Calculations on ordered Mg$_{0.875}$Zn$_{0.125}$ in No. 187 with GGA-PBE (remark: doubtful: it includes the strain energy of another functional's geometry) yield an alloy formation energy referenced to the P63/mmc phases of zinc and magnesium of 2.390 meV atom⁻¹.

With GGA-PBEsol, we obtain for CNbTa in No. 156 a basal-plane ρλ of 28.37 10⁻¹⁶ Ω m², a ρ × λ parallel to the c axis of 24.49 10⁻¹⁶ Ω m², a ν (Hill average) of 0.284, a polycrystalline longitudinal sound velocity of 6.066 km/s, a S-wave velocity of the polycrystalline material of 3.334 km/s and a Debye temperature derived from elastic moduli of 462.2 K.

Calculations on AuIn$_{2}$ in No. 225 ((111)-plane biaxial strain: +3%) with GGA-PBEsol yield a cell length a of 6.626 Å, a D$_{calc}$ of 9.759 g/cm³, a mean nearest-neighbor separation of 2.809 Å, a shortest In–neighbor distance in the first coordination shell of 2.809 Å, a maximum distance from In to its first-shell neighbors of 2.889 Å and an ε$_{⊥}$ (normal to the (111) plane) of -2.356 %. Experimentally, unstrained AuIn2 (C1 (fluorite or antifluorite type), Fm-3m) has a = 6.5 Å. Experimentally, unstrained AuIn2 (Fm-3m) has a density of 10.3 g/cm³.

Calculations on Al$_{2}$NP in No. 156 with GGA-PBEsol (remark: without LO-TO splitting) yield an ω$_{max}$(Γ) of 644 1/cm.

Calculations on rock-salt TiC in Fm-3m (at 9 GPa) with MACE-MPA-0 (machine-learned potential) (remark: without LO-TO splitting) yield an ω$_{max}$(Γ) of 494 1/cm.

Calculations on CaP$_{2}$Ru$_{2}$ in No. 139 with r²SCAN yield an average volume per atom of 16.1 Å3/atom.

With PET-MAD-S 1.6 (machine-learned potential), we obtain for Ba in Im-3m an average volume per atom of 63.0 Å3/atom. Experimentally, it has a volume of 62.50 Å³/atom (5 K, diffraction).

With GGA-PBEsol, we obtain for D022 Al$_{3}$Ta an average DOS within approximately ±0.2 eV of the Fermi level of 0.157 states/eV per atom, a mean carrier speed at the Fermi energy of 3.502 10⁵ m/s, a free-carrier plasma energy averaged over all directions of 1.979 eV, a bare in-plane plasma frequency ω$_{p}$,ab of 1.939 eV, a c-axis unscreened plasma energy of 2.059 eV and a direction-averaged resistivity scaling figure of merit (ρ$_{0λ}$) of 49.52 10⁻¹⁶ Ω m².